Relaxed structures from a DFT study of Sr on B's site in BN (F-43m)

They can include metastable forms and reference structures, such as a clean host or a free molecule. Learned potentials proposed many of the starting structures, and made any amorphous part.

A periodic cell (B63N64Sr, charge -1), relaxed in r2SCAN with forces of up to 0.25 eV/Å left:
128
Lattice="-7.2194 0 7.2194 0 7.2194 7.2194 -7.2194 7.2194 0" pbc="T T T"
Sr -7.22 7.222 0.027
N -2.706 2.704 2.703
N -4.515 4.514 2.703
N -6.326 6.325 2.701
N -8.114 8.112 2.702
B -3.611 3.609 3.609
B -5.419 5.417 3.606
B -7.219 7.219 3.605
B -9.021 9.02 3.607
N -4.514 2.705 4.511
N -6.316 4.512 4.511
N -2.707 4.512 4.51
N -8.123 6.316 4.512
N -4.515 6.314 4.51
N -9.926 8.123 4.51
N -6.317 8.122 4.513
N -8.124 9.924 4.511
B -5.418 3.607 5.418
B -7.22 5.413 5.413
B -3.609 5.417 5.416
B -9.025 7.219 5.413
B -5.414 7.219 5.413
B -10.831 9.02 5.418
B -7.22 9.024 5.414
B -9.021 10.83 5.417
N -6.323 2.705 6.322
N -8.123 4.513 6.314
N -4.513 4.513 6.312
N -9.925 6.316 6.314
N -6.317 6.316 6.315
N -2.707 6.321 6.322
N -11.734 8.115 6.321
N -8.122 8.12 6.316
N -4.515 8.121 6.315
N -9.926 9.925 6.312
N -6.318 9.924 6.315
N -8.116 11.732 6.322
B -7.219 3.605 7.219
B -9.026 5.413 7.218
B -5.414 5.412 7.22
B -10.834 7.22 7.219
B -7.22 7.218 7.219
B -3.606 7.217 7.219
B -9.026 9.025 7.219
B -5.415 9.024 7.219
B -10.83 10.828 7.225
B -7.221 10.832 7.22
B -12.583 9.074 7.276
B -9.076 12.581 7.276
N -8.114 2.705 8.112
N -9.926 4.512 8.121
N -6.316 4.513 8.121
N -11.735 6.325 8.112
N -8.122 6.316 8.119
N -4.514 6.314 8.12
N -9.925 8.122 8.12
N -6.318 8.12 8.12
N -2.706 8.112 8.112
N -8.124 9.923 8.121
N -4.513 9.925 8.121
N -11.683 9.975 8.122
N -9.977 11.681 8.122
N -6.326 11.733 8.112
N -13.267 8.39 8.384
N -8.393 13.265 8.385
B -9.021 3.606 9.02
B -10.832 5.418 9.019
B -7.219 5.413 9.024
B -9.026 7.219 9.025
B -5.414 7.218 9.025
B -10.816 9.033 9.034
B -7.22 9.024 9.025
B -3.608 9.019 9.02
B -12.625 10.841 9.034
B -9.035 10.815 9.033
B -5.419 10.831 9.02
B -10.843 12.623 9.034
B -12.58 7.28 9.075
B -14.378 9.077 9.075
B -7.282 12.579 9.076
B -9.078 14.377 9.075
N -8.125 4.513 9.923
N -9.927 6.314 9.923
N -6.317 6.315 9.922
N -8.123 8.121 9.922
N -4.513 8.123 9.923
N -9.928 9.926 9.927
N -6.315 9.925 9.923
N -11.731 11.729 9.927
N -11.682 8.122 9.975
N -13.536 9.975 9.975
N -8.124 11.681 9.975
N -9.976 13.534 9.974
B -9.021 5.418 10.83
B -10.828 7.223 10.831
B -7.22 7.218 10.832
B -12.625 9.032 10.844
B -9.033 9.032 10.817
B -5.418 9.019 10.83
B -14.435 10.829 10.83
B -10.83 10.828 10.83
B -7.225 10.827 10.83
B -12.626 12.624 10.817
B -9.034 12.624 10.843
B -10.83 14.433 10.83
N -8.116 6.322 11.729
N -9.973 8.123 11.683
N -6.324 8.115 11.729
N -11.731 9.926 11.73
N -8.123 9.972 11.684
N -13.535 11.684 11.684
N -9.928 11.73 11.73
N -11.685 13.534 11.683
B -9.072 7.276 12.584
B -10.842 9.031 12.626
B -7.278 9.07 12.585
B -12.627 10.815 12.625
B -9.033 10.84 12.625
B -14.381 12.586 12.584
B -10.817 12.625 12.625
B -12.587 14.38 12.584
N -8.379 8.376 13.272
N -13.28 13.279 13.271
N -9.973 9.971 13.534
N -11.686 11.684 13.533
B -9.073 9.071 14.377
B -10.829 10.828 14.434
B -12.585 12.584 14.376

A periodic cell (B63N64Sr, charge +1), relaxed in r2SCAN with forces of up to 0.56 eV/Å left:
128
Lattice="-7.2194 0 7.2194 0 7.2194 7.2194 -7.2194 7.2194 0" pbc="T T T"
B -1.811 3.606 1.804
B -3.613 5.408 1.802
N -2.711 2.698 2.696
N -4.52 4.508 2.695
N -6.323 6.336 2.683
N -8.101 8.114 2.684
B -1.811 1.803 3.604
B -3.617 3.603 3.602
B -0.01 3.623 3.622
B -9.029 5.41 3.622
B -5.416 5.406 3.603
B -1.814 5.405 3.599
B -7.217 7.22 3.61
B -3.597 7.206 3.622
B -5.395 9.044 3.65
N -4.519 2.698 4.506
N -6.319 4.509 4.506
N -2.718 4.501 4.499
N -8.12 6.317 4.506
N -4.522 6.309 4.501
N -9.928 8.119 4.505
N -6.315 8.123 4.508
N -8.128 9.917 4.502
B -3.613 1.801 5.407
B -9.028 3.622 5.411
B -5.416 3.605 5.405
B -1.815 3.595 5.401
B -10.819 5.411 5.412
B -7.219 5.414 5.413
B -3.624 5.403 5.4
B -9.024 7.219 5.414
B -5.417 7.215 5.413
B -1.864 7.216 5.357
B -7.223 9.021 5.413
B -3.621 9.023 5.409
B -5.415 10.819 5.409
B -7.216 12.579 5.363
N -6.32 2.692 6.33
N -8.119 4.51 6.315
N -4.519 4.505 6.305
N -9.928 6.318 6.315
N -6.318 6.313 6.312
N -2.727 6.301 6.301
N -11.744 8.118 6.331
N -8.124 8.12 6.313
N -4.516 8.117 6.311
N -9.933 9.918 6.306
N -6.321 9.924 6.311
N -8.136 11.711 6.301
B -7.216 3.612 7.22
B -3.6 3.619 7.202
B -1.867 5.349 7.206
B -9.024 5.414 7.219
B -5.418 5.412 7.215
B -10.825 7.221 7.22
B -7.222 7.216 7.217
B -3.62 7.206 7.207
B -9.025 9.021 7.216
B -5.42 9.019 7.216
B -12.533 9.12 7.249
B -7.231 10.819 7.209
B -3.613 10.828 7.222
Sr -14.321 7.371 7.408
N -8.103 2.692 8.115
N -9.929 4.508 8.118
N -6.315 4.511 8.122
N -11.745 6.334 8.116
N -8.124 6.314 8.118
N -4.516 6.31 8.117
N -9.926 8.123 8.122
N -6.321 8.118 8.117
N -2.71 8.106 8.105
N -8.127 9.923 8.117
N -4.516 9.921 8.117
N -11.662 9.995 8.146
N -9.968 11.689 8.122
N -6.331 11.728 8.107
N -8.377 13.281 8.272
N -13.168 8.477 8.456
B -5.396 3.652 9.046
B -7.223 5.414 9.023
B -3.624 5.407 9.027
B -9.024 7.215 9.022
B -5.42 7.214 9.02
B -10.786 9.042 9.046
B -7.224 9.019 9.02
B -3.618 9.018 9.02
B -9.031 10.814 9.027
B -5.419 10.82 9.019
B -7.262 12.568 9.045
B -9.091 14.394 9.048
B -12.527 7.261 9.118
B -14.391 9.129 9.121
N -8.129 4.506 9.918
N -9.932 6.308 9.917
N -6.32 6.312 9.923
N -8.126 8.118 9.923
N -4.518 8.118 9.92
N -9.916 9.933 9.936
N -6.32 9.92 9.921
N -11.725 11.743 9.935
N -11.661 8.142 9.994
N -13.517 9.995 9.992
N -8.127 11.7 9.955
N -9.958 13.531 9.956
B -5.415 5.409 10.823
B -7.23 7.208 10.823
B -3.615 7.22 10.83
B -9.029 9.024 10.82
B -5.42 9.017 10.824
B -10.823 10.836 10.838
B -7.218 10.824 10.828
N -8.134 6.304 11.714
N -9.964 8.119 11.693
N -6.331 8.107 11.73
N -11.724 9.933 11.741
N -8.126 9.955 11.703
N -13.542 11.696 11.696
N -9.923 11.735 11.734
N -11.703 13.532 11.703
B -7.263 9.041 12.58
B -12.615 14.392 12.584
N -8.361 8.275 13.302
N -13.384 13.311 13.315
N -9.956 9.956 13.53
N -11.702 11.702 13.53
B -9.081 9.046 14.395
B -12.615 12.583 14.395

A periodic cell (B63N64Sr, charge +1, atomic moments summing to 1.8 μB), relaxed in r2SCAN with forces of up to 0.53 eV/Å left:
128
Lattice="-7.2194 0 7.2194 0 7.2194 7.2194 -7.2194 7.2194 0" pbc="T T T"
B -3.61 3.608 0.008
Sr -7.218 7.216 0.142
B -1.807 3.61 1.805
B -3.608 5.413 1.805
N -2.708 2.703 2.699
N -4.516 4.512 2.698
N -6.329 6.328 2.688
N -8.11 8.108 2.688
B -3.616 0.005 3.614
B -1.807 1.806 3.606
B -7.214 3.603 3.615
B -3.61 3.61 3.605
B -0.006 3.615 3.615
B -9.035 5.404 3.633
B -5.413 5.412 3.606
B -1.808 5.411 3.603
B -7.22 7.218 3.612
B -3.603 7.213 3.617
B -5.404 9.033 3.632
N -4.512 2.706 4.503
N -6.314 4.513 4.505
N -2.708 4.51 4.505
N -8.123 6.315 4.51
N -4.515 6.312 4.506
N -9.925 8.124 4.505
N -6.317 8.122 4.509
N -8.125 9.924 4.506
B -3.605 1.809 5.407
B -9.027 3.624 5.407
B -5.409 3.614 5.406
B -1.808 3.605 5.407
B -10.815 5.412 5.408
B -7.216 5.415 5.414
B -3.615 5.41 5.407
B -9.023 7.222 5.414
B -5.416 7.216 5.413
B -7.223 9.022 5.413
B -3.626 9.026 5.407
B -5.413 10.814 5.407
N -6.316 2.707 6.316
N -8.121 4.513 6.313
N -4.512 4.512 6.307
N -9.926 6.318 6.313
N -6.316 6.316 6.313
N -2.71 6.315 6.317
N -11.731 8.122 6.315
N -8.123 8.122 6.314
N -4.515 8.12 6.313
N -9.926 9.926 6.307
N -6.319 9.925 6.312
N -8.122 11.731 6.318
B -7.213 3.616 7.215
B -3.609 3.61 7.208
B -9.022 5.416 7.219
B -5.415 5.413 7.215
B -10.823 7.225 7.215
B -7.22 7.218 7.217
B -3.619 7.212 7.215
B -9.025 9.023 7.215
B -5.419 9.021 7.219
B -12.56 9.096 7.236
B -7.226 10.82 7.216
B -9.097 12.561 7.236
N -8.108 2.701 8.11
N -9.926 4.512 8.12
N -6.314 4.512 8.12
N -11.737 6.33 8.111
N -8.122 6.317 8.119
N -4.514 6.312 8.121
N -9.926 8.124 8.12
N -6.319 8.12 8.118
N -2.703 8.105 8.11
N -8.127 9.924 8.121
N -4.514 9.925 8.119
N -11.68 9.978 8.125
N -9.978 11.68 8.126
N -6.332 11.738 8.11
N -13.231 8.423 8.378
N -8.426 13.232 8.379
B -5.402 3.631 9.033
B -7.221 5.415 9.021
B -3.634 5.4 9.035
B -9.024 7.218 9.022
B -5.418 7.218 9.021
B -10.807 9.035 9.033
B -7.22 9.021 9.021
B -3.613 9.023 9.022
B -9.038 10.804 9.034
B -5.416 10.826 9.022
B -12.553 7.262 9.087
B -14.395 9.102 9.086
B -7.264 12.552 9.087
B -9.105 14.394 9.086
N -8.125 4.511 9.922
N -9.927 6.314 9.922
N -6.316 6.314 9.923
N -8.124 8.122 9.923
N -4.512 8.123 9.92
N -9.927 9.923 9.931
N -6.315 9.926 9.92
N -11.735 11.731 9.931
N -11.68 8.129 9.975
N -13.528 9.976 9.974
N -8.132 11.68 9.975
N -9.977 13.526 9.974
B -5.41 5.409 10.819
B -7.22 7.219 10.82
B -9.03 9.029 10.817
B -5.413 9.025 10.82
B -10.829 10.829 10.834
N -8.118 6.319 11.724
N -9.961 8.123 11.698
N -6.32 8.117 11.724
N -11.731 9.927 11.733
N -8.124 9.961 11.696
N -13.536 11.696 11.697
N -9.928 11.731 11.736
N -11.696 13.535 11.696
B -9.069 7.238 12.58
B -7.24 9.068 12.577
B -14.418 12.59 12.58
B -12.59 14.416 12.579
N -8.348 8.345 13.284
N -13.316 13.317 13.291
N -9.961 9.959 13.526
N -11.697 11.696 13.527
B -9.072 9.069 14.405
B -12.588 12.587 14.404

A periodic cell (B63N64Sr, charge +3, atomic moments summing to 1.7 μB), relaxed in r2SCAN with forces of up to 0.33 eV/Å left:
128
Lattice="-7.2194 0 7.2194 0 7.2194 7.2194 -7.2194 7.2194 0" pbc="T T T"
B -3.61 3.609 0.018
Sr -7.222 7.214 0.187
B -3.619 1.809 1.81
B -5.41 3.6 1.81
B -1.81 3.617 1.81
B -3.602 5.409 1.81
N -2.706 2.704 2.695
N -4.515 4.513 2.696
N -6.335 6.334 2.672
N -8.104 8.103 2.672
B -3.615 0.017 3.615
B -5.407 1.812 3.598
B -1.811 1.81 3.6
B -7.202 3.603 3.615
B -3.61 3.608 3.6
B -0.019 3.615 3.616
B -9.037 5.401 3.642
B -5.409 5.408 3.6
B -1.814 5.405 3.597
B -7.22 7.219 3.611
B -3.605 7.2 3.615
B -5.402 9.036 3.642
N -4.511 2.708 4.501
N -6.314 4.516 4.501
N -2.71 4.509 4.5
N -8.122 6.316 4.505
N -4.518 6.313 4.501
N -9.922 8.124 4.501
N -6.317 8.121 4.505
N -8.126 9.921 4.501
B -5.361 0.01 5.357
B -3.598 1.814 5.394
B -7.208 1.857 5.357
B -9.028 3.628 5.416
B -5.405 3.621 5.394
B -1.816 3.596 5.394
B -10.81 5.41 5.416
B -7.216 5.419 5.413
B -3.623 5.403 5.394
B -0.013 5.36 5.357
B -9.02 7.222 5.413
B -5.42 7.215 5.413
B -1.86 7.206 5.357
B -7.224 9.018 5.413
B -3.63 9.027 5.416
B -5.411 10.809 5.416
N -6.308 2.713 6.314
N -8.12 4.514 6.313
N -4.513 4.511 6.305
N -9.924 6.319 6.313
N -6.317 6.316 6.311
N -2.715 6.307 6.314
N -11.726 8.13 6.314
N -8.123 8.121 6.311
N -4.516 8.118 6.313
N -9.927 9.925 6.305
N -6.32 9.923 6.313
N -8.132 11.723 6.314
B -5.324 1.895 7.204
B -7.212 3.627 7.214
B -3.61 3.609 7.18
B -1.895 5.324 7.203
B -9.019 5.419 7.221
B -5.419 5.417 7.214
B -10.811 7.226 7.213
B -7.22 7.218 7.217
B -3.629 7.211 7.213
B -9.021 9.02 7.214
B -5.421 9.018 7.221
B -7.228 10.809 7.213
N -8.105 2.704 8.11
N -9.925 4.513 8.121
N -6.313 4.514 8.12
N -11.734 6.334 8.11
N -8.121 6.317 8.119
N -4.516 6.312 8.12
N -9.924 8.125 8.12
N -6.319 8.12 8.119
N -2.706 8.104 8.11
N -8.126 9.922 8.12
N -4.515 9.923 8.121
N -6.335 11.732 8.11
N -11.671 9.986 8.151
N -9.987 11.671 8.15
N -13.195 8.462 8.355
N -8.461 13.197 8.352
B -5.404 3.648 9.039
B -7.222 5.419 9.02
B -3.648 5.403 9.038
B -9.02 7.217 9.02
B -5.42 7.22 9.02
B -10.791 9.034 9.039
B -7.218 9.018 9.02
B -9.035 10.79 9.038
B -7.181 1.9 9.081
B -1.901 7.18 9.08
B -12.538 7.257 9.081
B -7.258 12.538 9.079
N -8.123 4.512 9.923
N -9.926 6.315 9.923
N -6.318 6.316 9.926
N -8.122 8.12 9.926
N -4.514 8.122 9.923
N -9.922 9.921 9.942
N -6.317 9.925 9.923
N -11.737 11.736 9.941
N -11.681 8.142 9.974
N -13.515 9.977 9.974
N -8.142 11.68 9.973
N -9.977 13.515 9.974
B -5.415 5.414 10.817
B -7.22 7.218 10.816
B -9.024 9.023 10.817
B -10.829 10.828 10.839
N -8.121 6.317 11.731
N -9.955 8.128 11.707
N -6.319 8.119 11.731
N -11.73 9.928 11.742
N -8.129 9.953 11.707
N -13.53 11.703 11.707
N -9.929 11.729 11.742
N -11.704 13.529 11.707
N -8.36 8.357 13.279
N -13.3 13.298 13.279
N -9.958 9.956 13.533
N -11.702 11.7 13.533
B -9.086 9.084 14.434
B -12.574 12.572 14.434

A periodic cell (B63N64Sr, atomic moments summing to 0.9 μB), relaxed in r2SCAN with forces of up to 0.25 eV/Å left:
128
Lattice="-7.2194 0 7.2194 0 7.2194 7.2194 -7.2194 7.2194 0" pbc="T T T"
Sr -7.216 7.223 0.225
N -2.705 2.703 2.695
N -4.516 4.514 2.695
N -6.331 6.33 2.686
N -8.108 8.108 2.686
B -1.806 1.804 3.602
B -3.611 3.608 3.602
B -5.415 5.413 3.602
B -7.22 7.219 3.609
B -5.401 9.037 3.636
N -4.513 2.706 4.502
N -6.316 4.514 4.503
N -2.709 4.51 4.502
N -8.123 6.315 4.508
N -4.516 6.314 4.503
N -9.924 8.123 4.503
N -6.316 8.122 4.509
N -8.124 9.922 4.503
B -3.608 1.805 5.406
B -5.414 3.611 5.406
B -1.807 3.606 5.405
B -7.218 5.413 5.412
B -3.613 5.412 5.405
B -9.025 7.221 5.412
B -5.415 7.216 5.412
B -7.222 9.024 5.412
B -3.617 9.026 5.409
B -5.412 10.822 5.409
N -6.314 2.709 6.316
N -8.12 4.513 6.312
N -4.514 4.512 6.305
N -9.925 6.318 6.312
N -6.318 6.316 6.312
N -2.714 6.311 6.314
N -11.728 8.125 6.316
N -8.122 8.121 6.312
N -4.515 8.119 6.312
N -9.926 9.924 6.305
N -6.32 9.924 6.312
N -8.127 11.725 6.315
B -7.212 3.612 7.214
B -3.609 3.61 7.207
B -9.023 5.415 7.217
B -5.415 5.413 7.214
B -10.826 7.226 7.214
B -7.22 7.218 7.217
B -3.614 7.21 7.213
B -9.025 9.024 7.214
B -5.417 9.022 7.217
B -12.553 9.104 7.233
B -7.228 10.825 7.213
B -9.103 12.555 7.231
N -8.105 2.703 8.11
N -9.926 4.512 8.116
N -6.313 4.515 8.12
N -11.734 6.334 8.11
N -8.121 6.317 8.116
N -4.516 6.311 8.119
N -9.923 8.126 8.12
N -6.319 8.12 8.116
N -2.707 8.104 8.109
N -8.127 9.922 8.119
N -4.514 9.924 8.116
N -11.673 9.985 8.126
N -9.985 11.673 8.125
N -6.335 11.733 8.109
N -13.204 8.452 8.384
N -8.448 13.211 8.373
B -9.023 3.609 9.018
B -5.399 3.637 9.035
B -10.829 5.416 9.018
B -7.22 5.415 9.023
B -3.636 5.399 9.034
B -9.023 7.219 9.023
B -5.417 7.218 9.022
B -10.802 9.039 9.035
B -7.22 9.021 9.022
B -3.612 9.021 9.017
B -9.04 10.802 9.034
B -5.418 10.827 9.017
B -12.543 7.271 9.085
B -14.387 9.114 9.085
B -7.274 12.545 9.08
B -9.113 14.385 9.08
N -8.124 4.511 9.919
N -9.927 6.314 9.919
N -6.316 6.315 9.921
N -8.124 8.122 9.921
N -4.513 8.122 9.919
N -9.925 9.924 9.933
N -6.316 9.926 9.919
N -11.733 11.733 9.933
N -11.678 8.132 9.977
N -13.526 9.979 9.976
N -8.133 11.679 9.974
N -9.979 13.525 9.975
B -7.219 3.62 10.836
B -9.023 5.416 10.823
B -5.412 5.411 10.825
B -10.819 7.219 10.836
B -7.221 7.218 10.827
B -3.62 7.217 10.835
B -9.027 9.025 10.825
B -5.418 9.02 10.823
B -10.829 10.829 10.836
B -7.221 10.818 10.835
B -9.038 12.62 10.853
N -8.121 6.317 11.719
N -9.961 8.118 11.695
N -6.32 8.118 11.72
N -11.73 9.928 11.736
N -8.12 9.959 11.696
N -13.54 11.697 11.696
N -9.928 11.729 11.736
N -11.698 13.538 11.696
B -9.053 7.256 12.59
B -7.26 9.048 12.59
B -9.028 10.834 12.629
B -14.402 12.606 12.59
B -10.823 12.63 12.629
B -12.608 14.398 12.59
N -8.323 8.316 13.308
N -13.34 13.336 13.308
N -9.961 9.959 13.534
N -11.698 11.697 13.534
B -9.061 9.056 14.373
B -10.83 10.828 14.432
B -12.601 12.598 14.373

A periodic cell (B63N64Sr, charge +2, atomic moments summing to 0.8 μB), relaxed in r2SCAN with forces of up to 0.44 eV/Å left:
128
Lattice="-7.2194 0 7.2194 0 7.2194 7.2194 -7.2194 7.2194 0" pbc="T T T"
B -3.61 3.609 0.009
Sr -7.218 7.209 0.298
N -2.704 2.703 2.693
N -4.516 4.514 2.693
N -6.335 6.335 2.673
N -8.104 8.103 2.671
B -3.621 0.009 3.618
B -1.809 1.808 3.6
B -7.21 3.598 3.619
B -3.61 3.609 3.598
B -0.011 3.621 3.619
B -9.039 5.4 3.64
B -5.411 5.409 3.6
B -7.22 7.218 3.611
B -3.599 7.208 3.618
B -5.401 9.037 3.64
N -4.51 2.709 4.498
N -6.315 4.516 4.499
N -2.71 4.509 4.499
N -8.123 6.315 4.504
N -4.519 6.314 4.499
N -9.921 8.123 4.498
N -6.317 8.121 4.503
N -8.124 9.921 4.499
B -3.6 1.81 5.393
B -9.025 3.62 5.412
B -5.41 3.617 5.394
B -1.811 3.599 5.394
B -10.818 5.413 5.412
B -7.217 5.417 5.412
B -3.621 5.407 5.393
B -9.022 7.222 5.412
B -5.418 7.216 5.412
B -7.223 9.02 5.412
B -3.622 9.023 5.412
B -5.415 10.817 5.413
N -6.307 2.716 6.31
N -8.119 4.513 6.311
N -4.514 4.511 6.302
N -9.925 6.319 6.312
N -6.317 6.315 6.31
N -2.719 6.305 6.308
N -11.721 8.132 6.309
N -8.123 8.121 6.311
N -4.515 8.118 6.312
N -9.927 9.926 6.302
N -6.321 9.924 6.312
N -8.133 11.722 6.309
B -5.324 1.893 7.189
B -7.211 3.623 7.212
B -3.611 3.608 7.18
B -1.897 5.324 7.189
B -9.02 5.418 7.218
B -5.418 5.416 7.214
B -10.813 7.228 7.211
B -7.22 7.218 7.217
B -3.625 7.208 7.211
B -9.022 9.021 7.213
B -5.42 9.019 7.218
B -7.23 10.813 7.212
N -8.103 2.703 8.109
N -9.925 4.512 8.118
N -6.311 4.514 8.12
N -11.732 6.335 8.11
N -8.121 6.317 8.118
N -4.516 6.31 8.12
N -9.924 8.127 8.121
N -6.318 8.12 8.118
N -2.706 8.102 8.109
N -8.129 9.923 8.12
N -4.514 9.924 8.118
N -11.672 9.986 8.145
N -9.988 11.67 8.146
N -6.337 11.733 8.109
N -13.187 8.467 8.341
N -8.472 13.19 8.34
B -9.026 3.615 9.023
B -5.402 3.647 9.04
B -10.821 5.41 9.024
B -7.22 5.419 9.021
B -3.648 5.401 9.04
B -9.019 7.218 9.022
B -5.42 7.219 9.022
B -10.793 9.036 9.04
B -7.219 9.019 9.022
B -3.617 9.026 9.023
B -9.037 10.791 9.04
B -5.413 10.821 9.023
B -7.177 1.913 9.081
B -1.914 7.177 9.081
B -12.526 7.259 9.08
B -7.262 12.526 9.08
N -8.123 4.512 9.92
N -9.926 6.315 9.921
N -6.317 6.315 9.926
N -8.123 8.122 9.926
N -4.513 8.122 9.921
N -9.922 9.921 9.94
N -6.316 9.925 9.921
N -11.737 11.736 9.941
N -11.681 8.138 9.973
N -13.518 9.977 9.974
N -8.14 11.681 9.972
N -9.979 13.517 9.974
B -9.027 5.411 10.819
B -5.415 5.415 10.827
B -7.22 7.218 10.822
B -9.024 9.022 10.826
B -5.413 9.026 10.82
B -10.83 10.828 10.839
N -8.122 6.317 11.725
N -9.955 8.121 11.706
N -6.319 8.119 11.726
N -11.73 9.928 11.74
N -8.123 9.953 11.707
N -13.537 11.704 11.707
N -9.929 11.729 11.739
N -11.704 13.536 11.706
B -7.211 5.382 12.588
B -9.061 7.227 12.586
B -5.38 7.21 12.587
B -7.229 9.056 12.588
N -8.318 8.312 13.318
N -13.343 13.346 13.321
N -9.956 9.954 13.529
N -11.704 11.703 13.531
B -9.067 9.064 14.406
B -12.592 12.593 14.408

A periodic cell (B63N64Sr, charge +2, atomic moments summing to 2.7 μB), relaxed in r2SCAN with forces of up to 0.53 eV/Å left:
128
Lattice="-7.2194 0 7.2194 0 7.2194 7.2194 -7.2194 7.2194 0" pbc="T T T"
B -3.61 3.609 0.015
Sr -7.227 7.225 0.064
B -3.615 1.809 1.809
B -5.411 3.605 1.808
B -1.81 3.613 1.809
B -3.606 5.41 1.808
N -2.708 2.706 2.702
N -4.513 4.512 2.701
N -6.325 6.324 2.695
N -8.115 8.113 2.696
B -3.613 0.012 3.613
B -5.409 1.809 3.601
B -1.812 1.811 3.614
B -7.207 3.606 3.613
B -3.611 3.609 3.61
B -0.014 3.612 3.613
B -9.033 5.406 3.634
B -5.409 5.407 3.613
B -1.811 5.408 3.601
B -7.22 7.218 3.617
B -3.607 7.206 3.613
B -5.407 9.031 3.634
N -4.514 2.705 4.508
N -6.314 4.51 4.509
N -2.707 4.512 4.508
N -8.123 6.316 4.51
N -4.512 6.312 4.508
N -9.928 8.124 4.509
N -6.317 8.121 4.51
N -8.126 9.927 4.509
B -3.605 1.811 5.409
B -9.031 3.63 5.408
B -5.408 3.614 5.409
B -1.812 3.604 5.409
B -10.807 5.408 5.407
B -7.216 5.417 5.415
B -3.615 5.407 5.408
B -9.022 7.222 5.415
B -5.418 7.215 5.415
B -7.224 9.02 5.415
B -3.632 9.029 5.407
B -5.409 10.805 5.407
N -6.322 2.702 6.321
N -8.122 4.512 6.312
N -4.513 4.512 6.311
N -9.926 6.316 6.313
N -6.316 6.315 6.314
N -2.704 6.32 6.321
N -11.737 8.116 6.321
N -8.123 8.121 6.315
N -4.514 8.121 6.313
N -9.927 9.926 6.31
N -6.318 9.925 6.312
N -8.117 11.736 6.321
B -7.217 3.621 7.217
B -3.61 3.608 7.207
B -9.021 5.417 7.22
B -5.417 5.415 7.217
B -10.818 7.221 7.217
B -7.22 7.218 7.218
B -3.623 7.215 7.217
B -9.023 9.022 7.217
B -5.419 9.02 7.22
B -12.563 9.094 7.237
B -7.222 10.816 7.218
B -9.096 12.562 7.238
N -8.111 2.7 8.112
N -9.926 4.511 8.121
N -6.315 4.511 8.121
N -11.739 6.327 8.112
N -8.122 6.316 8.119
N -4.513 6.314 8.121
N -9.927 8.123 8.121
N -6.318 8.121 8.12
N -2.703 8.11 8.113
N -8.125 9.926 8.121
N -4.513 9.925 8.121
N -11.686 9.972 8.128
N -9.973 11.685 8.128
N -6.329 11.739 8.112
N -13.25 8.409 8.388
N -8.411 13.25 8.388
B -5.404 3.632 9.031
B -7.221 5.416 9.02
B -3.633 5.403 9.032
B -9.022 7.217 9.021
B -5.418 7.22 9.02
B -10.807 9.034 9.032
B -7.219 9.021 9.021
B -9.036 10.805 9.031
B -12.562 7.245 9.091
B -14.415 9.095 9.091
B -7.246 12.562 9.091
B -9.097 14.413 9.092
N -8.125 4.511 9.923
N -9.928 6.313 9.923
N -6.316 6.314 9.924
N -8.124 8.123 9.924
N -4.512 8.123 9.923
N -9.928 9.926 9.926
N -6.315 9.927 9.923
N -11.731 11.729 9.926
N -11.686 8.132 9.971
N -13.525 9.971 9.97
N -8.135 11.686 9.97
N -9.973 13.524 9.97
B -5.407 5.406 10.806
B -7.219 7.218 10.815
B -9.033 9.031 10.807
B -10.829 10.828 10.832
N -8.117 6.322 11.73
N -9.963 8.13 11.694
N -6.322 8.115 11.73
N -11.732 9.925 11.731
N -8.132 9.961 11.694
N -13.526 11.693 11.692
N -9.926 11.73 11.732
N -11.695 13.525 11.692
B -9.083 7.228 12.571
B -7.23 9.081 12.571
B -14.429 12.573 12.569
B -12.574 14.427 12.568
N -8.375 8.372 13.269
N -13.279 13.279 13.263
N -9.963 9.961 13.525
N -11.694 11.693 13.523
B -9.086 9.083 14.425
B -12.572 12.571 14.422
